When a (11-20)-oriented surface of ordered In0.5Ga0.5As (space group P3m1) (6.3 Å thick layer) is calculated with PBE, the valence band maximum below the vacuum level is 5.22 eV.

When the (010) surface of HfTiO4 (space group P21/m) (5.8 Å film) is calculated with PBEsol, the valence band maximum below the vacuum level is 7.60 eV.

When a (100)-oriented surface of ZrO2 (space group Pca21) (10.5 Å thick layer) is calculated with rSCAN (remark: doubtful: a label or description may not fit the structure that was computed), the valence band maximum below the vacuum level is 7.70 eV.

We ran LDA on a (010)-oriented surface of LiSbSe2 (space group Cm) (5.6 Å thick layer) and found that its valence band maximum below the vacuum level is 4.87 eV.

When a (11-20)-oriented surface of BeGeAs2 (space group R3m) (9.7 Å thick layer) is calculated with PBE, the valence band maximum below the vacuum level is 5.03 eV.

When the (11-20) surface of AlBN2 (space group R3m) (8.5 Å film) is calculated with HSE06@PBE, the valence band maximum below the vacuum level is 5.96 eV.

We ran LDA on a (010)-oriented surface of α-V2O5 (5.8 Å thick layer) and found that its valence band maximum below the vacuum level is 6.89 eV.

When a (110)-oriented surface of Mg2SO (space group P4/mmm) (4.9 Å thick layer) is calculated with PBE, the valence band maximum below the vacuum level is 5.74 eV.

We ran HSE03 on a sheet of In3GaSe4 (space group Pm) (2 layers) (remark: doubtful) and found that its valence band maximum below the vacuum level is 5.99 eV.

When a (001)-oriented surface of wolframite-type ZnWO4 (10.0 Å thick layer) is calculated with PBE, the valence band maximum below the vacuum level is 7.74 eV.

When a (001)-oriented surface of orthorhombic Ag2SO4 (space group Fddd) (9.2 Å thick layer) is calculated with LDA, the valence band maximum below the vacuum level is 6.65 eV.

We ran WC on the (010) surface of ZrTiO4 (space group Pc) (5.0 Å film) and found that its valence band maximum below the vacuum level is 7.60 eV.

We ran LDA on a (0001)-oriented surface of quartz (SiO2) (space group P3121) (9.1 Å thick layer) and found that its valence band maximum below the vacuum level is 8.66 eV. Measurements on SiO2 (amorphous) find an ionisation energy of 9.4 eV.

When a (110)-oriented surface of 3C-SiC (space group F-43m) (H-terminated 9.3 Å slab) is calculated with PBE, the valence band maximum below the vacuum level is 5.09 eV.

When the (100) surface of Mg2CdHg2S5 (space group I-4m2) (6.1 Å film) is calculated with HSEsol (remark: doubtful: the cells may differ in a second way, such as a distortion that only some of them made, so their differences needn't come from the stated change), the valence band maximum below the vacuum level is 6.32 eV.

When a sheet of SnPtS2Se2 (space group P2/m) (2 layers) is calculated with LDA, the valence band maximum below the vacuum level is 5.76 eV.

We ran PBE on a (10-11)-oriented surface of lonsdaleite (C) (space group P63/mmc) (H-terminated 4.8 Å slab) and found that its valence band maximum below the vacuum level is 3.92 eV.

We ran rev-vdW-DF2 on a 2D slab of BN (space group P-6m2) (thickness of 3 layers) and found that its valence band maximum below the vacuum level is 5.95 eV.

We ran LDA on a (010)-oriented surface of In2Al2BAs5 (space group Cm) (4.0 Å thick layer) and found that its valence band maximum below the vacuum level is 5.51 eV.

When the (100) surface of Sn2SSe (space group Pmn21) (6.2 Å film) is calculated with PBE, the valence band maximum below the vacuum level is 5.11 eV.

When a 2D slab of tetradymite-type Sb2SeTe2 (space group R-3m) (1-layer) is calculated with PBE+D3(BJ), the valence band maximum below the vacuum level is 4.88 eV.

When a (100)-oriented surface of Mg5SSe3Te (space group Imm2) (8.6 Å thick layer) is calculated with PBE, the valence band maximum below the vacuum level is 5.47 eV.

When a 2D slab of WS2 (space group P63/mmc) (1-layer) is calculated with HSE06, the valence band maximum below the vacuum level is 6.05 eV. Measurements on WS2 (R3m) find an ionisation energy of 5.74 eV (film, 1 layer).

When a (110)-oriented surface of ordered In0.5Al0.5N (space group I-42d) (5.0 Å thick layer) is calculated with PBEsol, the valence band maximum below the vacuum level is 5.08 eV.